DFT results

[LDA] tetragonal GeSi₂N₄ in I4̄2d, tetragonal: computed band gap Eg = 3.08 eV
[HSE06] (110)-oriented cubic gallium arsenide surface, 4.0 Å thick: computed band gap Eg = 2.26 eV; vs experiment: bulk GaAs (zincblende, F-43m): band gap = 1.43 eV
[PBE0@PBE] monoclinic SnSSe in C2/m, monoclinic, atomically thin sheet, 1L: computed band gap Eg = 2.41 eV; vs experiment: SnSSe (alloy, P-3m1): band gap = 1.59 eV (nanostructure, diffuse reflectance)
[HSE06] monoclinic Cd₄S₂TeSe in Pm, monoclinic: computed band gap Eg = 1.14 eV
[r2SCAN] hexagonal PtAuMg₆ in P6̄m2, hexagonal: computed band gap Eg = 0.00 eV
[PBE] barium sulfide, (110) slab, thickness ≈ 11 Å, Pb substituted for the outermost Ba: computed band gap Eg = 0.63 eV
[WC] AuInSn₂, (110) slab, thickness: approx. 7 Å, indexing: ordered cell, substitution: Pd for outermost In: computed band gap Eg = 0.00 eV
[PBE] InGa3NAs3 in Pmm2: computed band gap Eg = 0.00 eV
[PBE+D3] monoclinic InGaAlN₃ in P2₁, monoclinic: computed band gap Eg = 1.72 eV
[rVV10] BN in P-6m2, sheet, 1 layer: computed band gap Eg = 4.43 eV; vs experiment: BN (P-6m2): optical gap = 6.15 eV (nanostructure, 1 layer, 4 K, deep-UV reflectance contrast)
[HSE06@PBE] orthorhombic ordered Mg₀.₅Zn₀.₅F₂ in Cmmm, orthorhombic: computed band gap Eg = 7.31 eV
[LDA] GeAsSe in Pnna, sheet, 1 layer: computed band gap Eg = 1.97 eV
[PBEsol+D3] tetragonal In₂GaAs₃ in I4̄m2, tetragonal: computed band gap Eg = 0.00 eV
[HSE06@PBE] (112̄0)-oriented rhombohedral calcium cyanamide surface in R3̄m, rhombohedral, 9.3 Å thick: computed band gap Eg = 3.83 eV
[r2SCAN+rVV10] 1T-tin disulfide, atomically thin sheet, 4-layer stack: computed band gap Eg = 1.72 eV; vs experiment: SnS2 (P-3m1): band gap = 2.27 eV (monolayer)
[HSE06] tetragonal ordered Mg₀.₅Zn₀.₅Se in P4/mmm, tetragonal: computed band gap Eg = 0.00 eV
[PBE] monoclinic InGaAlBSb₄ in Cm, monoclinic: computed band gap Eg = 0.00 eV
[PBEsol] orthorhombic TaMoIr₂Si₂ in Pmc2₁, orthorhombic: computed band gap Eg = 0.00 eV
[PBE+D3(BJ)] (112̄0)-oriented trigonal ZnPbNP surface in P3m1, trigonal, 7.5 Å thick: computed band gap Eg = 0.00 eV
[PBE] (112̄0)-oriented trigonal CaCd₂P₂ surface in P3̄m1, trigonal, 4.3 Å thick: computed band gap Eg = 1.17 eV; vs experiment: bulk CaCd2P2 (P-3m1): band gap = 1.58 eV (powder, photoluminescence)
[r2SCAN] (112̄0)-oriented rhombohedral ordered PbS₀.₅Se₀.₅ surface in R3̄m, rhombohedral, 8.5 Å thick: computed band gap Eg = 1.46 eV; vs experiment: bulk PbS0.5Se0.5 (alloy, Fm-3m): band gap = 0.33 eV (300 K)
[PBE] (100)-oriented monoclinic TiGeSi surface in C2/c, monoclinic, 10.6 Å thick: computed band gap Eg = 0.00 eV
[PBEsol] NiAg in Pm-3m, (110) surface, 4.2 Å film: computed band gap Eg = 0.00 eV
[HSE06@PBE] (112̄0)-oriented hexagonal KMgAs surface in P6₃mc, hexagonal, 6.7 Å thick: computed band gap Eg = 1.35 eV
[LDA] TiCu₂, (001) slab, thickness: approx. 9 Å, indexing: ordered cell, substitution: Ru for outermost Cu: computed band gap Eg = 0.00 eV
[HSEsol] CdGeBr6, sheet: computed band gap Eg = 2.64 eV
[r2SCAN] (001)-oriented cubic Ta₄InTe₄Se₄ surface in F4̄3m, cubic, 16.5 Å thick: computed band gap Eg = 0.00 eV
[PBE0@PBE] (112̄0)-oriented rhombohedral Mg₂PBr surface in R3m, rhombohedral, 4.2 Å thick: computed band gap Eg = 3.25 eV
[rVV10] tetragonal Ba₂Pd₄BiAs₃ in I4mm, tetragonal: computed band gap Eg = 0.00 eV
[r2SCAN] (010)-oriented monoclinic ordered Ge₀.₇₅Sn₀.₂₅ surface in P2₁/m, monoclinic, H-capped slab of thickness 4.1 Å: computed band gap Eg = 2.74 eV
[PBE] zirconia, (100) slab, thickness ≈ 7 Å: computed band gap Eg = 3.52 eV
[HSE06@PBE] InGa3PAs3 in Pm: computed band gap Eg = 1.13 eV